Simulation summary

* Zr2HfCu3 [P4/mmm]: PET-OMat-S (machine-learned potential) volume per atom 17.2 Å³/atom
* C2H5SbO2 [P1], at 4 GPa: optPBE-vdW volume per atom 10.3 Å³/atom
* Y2O2Te [I4/mmm], biaxially strained by +2% in the (110) plane: rSCAN volume per atom 19.6 Å³/atom
* rock-salt LaN [Fm-3m]: rVV10 volume per atom 19.1 Å³/atom [experimental value: volume 18.50 Å³/atom (diffraction)]
* Li2PbI4 [Imma]: PBEsol volume per atom 34.5 Å³/atom
* RuCo2GeSi2 [Amm2], +2% strain applied along the [001] axis: PBEsol volume per atom 11.7 Å³/atom
* Mn4CoNi3 [Fmm2]: MEAM (force field) volume per atom 11.7 Å³/atom
* HfPt2S2Se4 [P3m1]: r2SCAN+D3(BJ) volume per atom 21.8 Å³/atom
* Cd4S2SeTe [P3m1], -1% strain applied along the [0001] axis: r2SCAN volume per atom 28.5 Å³/atom
* Sc4FeCo [P4/mmm]: PBEsol volume per atom 18.2 Å³/atom
* Mo4CuGeC2 [P-6m2]: r2SCAN volume per atom 13.0 Å³/atom
* LiMgPdSn-type CrFeCoGe, biaxially strained by +1.6% in the (001) plane: MACE-MPA-0 (machine-learned potential) volume per atom 11.8 Å³/atom
* ZrTaTi2V2Ru2 [P-4m2]: r2SCAN+D3(BJ) volume per atom 15.7 Å³/atom
* Sn4Hg2S3Te3 [Pm], at 2 GPa: r2SCAN volume per atom 28.5 Å³/atom
* spinel CoFe2O4 [Fd-3m], at 3 GPa: PBEsol (remark: doubtful) volume per atom 9.1 Å³/atom
* NbO2 [I41/amd], biaxially strained by -1.5% in the (001) plane: PBEsol volume per atom 11.4 Å³/atom [experimental value: unstrained NbO2 (I41/a): volume 11.72 Å³/atom (diffraction)]
* Xe [P63/mmc], at 4.5 GPa: rVV10 volume per atom 40.5 Å³/atom
* RbMg4Sb3 [P4/mmm]: r2SCAN+D4 volume per atom 30.9 Å³/atom
* In3Se [I4/mmm]: PBEsol volume per atom 25.3 Å³/atom
* Ta4Ge3P [R-3m]: PET-MAD-S 1.6 (machine-learned potential) volume per atom 17.3 Å³/atom
* C7H5ClO2 [P21]: r2SCAN+rVV10 volume per atom 10.2 Å³/atom [experimental value: volume 11.10 Å³/atom (298 K, diffraction)]
* Pt3Cu3Al2 [Pmmm]: PBEsol volume per atom 13.3 Å³/atom
* ordered W0.6Mo0.4Ru [P4/mmm]: PBEsol volume per atom 14.5 Å³/atom
* CmSe2 [Fm-3m]: PBEsol+U volume per atom 26.8 Å³/atom
* Mg4Zn3O7 [R3m], biaxially strained by -1.5% in the (11-20) plane: r2SCAN volume per atom 9.3 Å³/atom
* CuCd2GaS4 [I-42m], -0.5% strain applied along the [001] axis: r2SCAN volume per atom 21.8 Å³/atom
* CuFeBr2I2 [P1]: PBEsol volume per atom 31.3 Å³/atom
* LuRu [Pm-3m]: r2SCAN volume per atom 18.3 Å³/atom [experimental value: volume 18.45 Å³/atom (diffraction)]
* KGaGeO4 [C2]: PBEsol volume per atom 16.2 Å³/atom
* CSe2 [P42/mnm], optimized under 2 GPa with P41212 as input: PET-MAD-S 1.6+D3(BJ) (machine-learned potential) volume per atom 24.9 Å³/atom
* CH2ClI [Pna21], biaxially strained by -0.5% in the (001) plane: HSE06+D3(BJ) volume per atom 19.4 Å³/atom [experimental value: unstrained CH2ClI (Pna21): volume 20.71 Å³/atom (180 K, diffraction)]
* antiperovskite Sc3InN [Pm-3m]: TPSS volume per atom 17.7 Å³/atom [experimental value: volume 17.60 Å³/atom (diffraction)]